## Cd₁₅MnSi₁₆N₃₂ (space group P1, No. 1)
r2SCAN results
E_form: -0.7 eV per atom

## TaSn₂ (space group P6₂22, No. 180)
r2SCAN results
E_form: 0.1 eV per atom

## Hf2GeAs3 (space group P-4m2)
r2SCAN results
E_form: -0.8 eV per atom

## Cu₂SiSe₃ (space group Cc, No. 9)
r2SCAN results
E_form: -0.4 eV per atom

## ordered HgSe₀.₂₅S₀.₇₅ (space group P4̄3m, No. 215)
r2SCAN results
E_form: -0.2 eV per atom

## MgPtBe4 (space group F-43m)
r2SCAN results
E_form: -0.5 eV per atom

## ordered Mg₀.₂₅Zn₀.₇₅O (space group Cm, No. 8)
HSE06 results
E_form: -1.8 eV per atom

## Ba16Hf3ZrTi12O48 (space group I4mm)
HSEsol results
E_form: -3.4 eV per atom

## Rb3InBi2 (space group Ibam)
r2SCAN+rVV10 results
E_form: -0.5 eV per atom

## ScPt₂Si (space group Cmcm, No. 63)
r2SCAN+rVV10 results
E_form: -1.2 eV per atom

## SmCo2Si2 (space group I4/mmm)
r2SCAN results
E_form: -0.7 eV per atom

## Li₂NiSnO₄ (space group I4̄m2, No. 119)
r2SCAN results
E_form: -1.8 eV per atom

## Ni₃In₇ (space group Im3̄m, No. 229)
r2SCAN results
E_form: -0.2 eV per atom
experimental value: formation enthalpy = -176.9 kJ/mol (298.15 K, experimental value quoted from Schmid)

## Nd₃BiO₆ (space group R3̄, No. 148)
r2SCAN results
E_form: -3.0 eV per atom

## TiMnFe₄ (space group F4̄3m, No. 216)
r2SCAN results
E_form: -0.1 eV per atom

## EuAg₄Ga (space group P6̄m2, No. 187)
r2SCAN results
E_form: -0.2 eV per atom

## α-MoO3 (space group Pnma)
r2SCAN+rVV10 results
E_form: -2.1 eV per atom
experimental value: formation enthalpy = -1.931 eV/atom (298 K, Kubaschewski thermochemical tables)

## cubic lead zirconate
B3LYP results
E_form: -2.7 eV per atom

## Ca₄Ti₄O₁₁ (space group P1, No. 1)
r2SCAN results
E_form: -3.3 eV per atom

## HfTiO4 (space group P-421m)
r2SCAN results
E_form: -3.5 eV per atom
experimental value: HfTiO4 (orthorhombic alpha-PbO2 type, disordered, Pbcn): formation enthalpy = -2034 kJ/mol (powder, 298 K, oxide-melt solution calorimetry with tabulated oxide enthalpies)

## pseudobrookite-type iron dititanate
HSE06 results
E_form: -2.8 eV per atom

## Sc4SbTe4 (space group I4/m)
r2SCAN+rVV10 results
E_form: -1.3 eV per atom

## antiperovskite Ti₃InC
r2SCAN results
E_form: -0.6 eV per atom

## Y₆GaSe₃S₂ (space group C2/m, No. 12)
r2SCAN+rVV10 results
E_form: -2.0 eV per atom

## Cs12Hg11CdSb12Se36 (space group Cm)
HSEsol results
E_form: -0.6 eV per atom

## Ag₈Hg₃MnGe₄O₁₆ (space group Imm2, No. 44)
r2SCAN results
E_form: -0.9 eV per atom

## ZrHg₃ (space group Pm3̄m, No. 221)
PBEsol results
E_form: -0.2 eV per atom

## LiBa₂Fe₂N₃ (space group C2/c, No. 15)
r2SCAN results
E_form: -0.7 eV per atom

## ordered W₀.₈₇₅Mo₀.₁₂₅S₂ (space group R3m, No. 160)
HSE06+D3 results
E_form: -0.9 eV per atom

## Bi₁₁In₂₀NbSe₄₈ (space group P1, No. 1)
r2SCAN+rVV10 results
E_form: -0.5 eV per atom

## SrCaLaBiO₆ (space group Pc, No. 7)
HSE06 results
E_form: -2.4 eV per atom

## TiTa₂Mo (space group F4̄3m, No. 216)
r2SCAN results
E_form: 0.0 eV per atom